First-principles data

[r2SCAN] ZrMnSi2 (Pbam): volume = 14.9 Å³ per atom [measured: ZrMnSi2 (Immm): volume = 14.72 Å³/atom (diffraction)]
[r2SCAN] MnFeAl₄ (No. 123): total magnetic moment per atom = 0.00 μB/atom